Pr2(C2O4)3·6H2O (P21/c): calculated and measured properties

Volume: calculated: r2SCAN+rVV10 10.38 Å³/atom | measured: 10.83 Å³/atom (298 K, diffraction)